First-principles data

alpha-Ga2O3 (R-3c) by DFT-LDA => computed band gap 2.7 eV [experimental value: band gap 5.1 eV (α, corundum)]
lonsdaleite (carbon) by non-SCC DFTB+LJ (tight binding) => computed band gap 7.4 eV [experimental value: C (diamond, Fd-3m): band gap 5.5 eV (298 K)]
ordered K0.5Na2.5Sb (P3m1, #156) by PBE0@PBE => computed band gap 1.5 eV
ordered AlAs0.125P0.375Sb0.5 (R3m, #160) by HSE06 hybrid DFT => computed band gap 1.1 eV
(11-20)-oriented Al3PAs2 surface (P3m1, #156), d_slab = 4.0 Å by r²SCAN+D3(BJ) => computed band gap 2.5 eV
(11-20)-oriented GeSi2 surface (P3m1, #156), H-terminated 3.9 Å slab by HSE06@PBE => computed band gap 2.8 eV
3R-tungsten disulfide, 2D form, 1 ML by HSE06@PBE => computed band gap 2.4 eV [experimental value: WS2 (R3m): band gap 2.56 eV (film, 1 layer, UPS and inverse photoemission)]
zinc metasilicate (ZnSiO3) (R3c, #161) by HSE06 hybrid DFT => computed band gap 5.7 eV
(11-20)-oriented CuPt-ordered InP0.5As0.5 surface, d_slab = 4.2 Å by HSE06 hybrid DFT => computed band gap 2.4 eV
TlSe (I4/mcm), (101) surface, 7.8 Å film by HSE03 (remark: doubtful: the cells may differ in a second way, such as a distortion that only some of them made, so their differences needn't come from the stated change) => computed band gap 0.9 eV [experimental value: bulk TlSe (I4/mcm): band gap 0.74 eV (298 K)]
zinc silicon nitride (ZnSiN2) (P3m1, #156), (11-20) face, d_slab = 4.6 Å by PBE0@PBE => computed band gap 3.2 eV
Cs2RbI3 (I4/mmm), (110) surface, 7.5 Å film by PBE+D3 => computed band gap 3.8 eV
PbSnSTe (P4/mmm, #123) by DFT-LDA => computed band gap 0.0 eV
glaserite-type K1.5Na0.5SeO4 by DFT (PBEsol) => computed band gap 3.8 eV
Zr2Ag, (001)-oriented film, ~12 Å thick, outermost Zr replaced by Hf by r2SCAN meta-GGA => computed band gap 0.0 eV
GaAl4P3As2 (Imm2), (100) surface, 4.0 Å film by revPBE => computed band gap 2.2 eV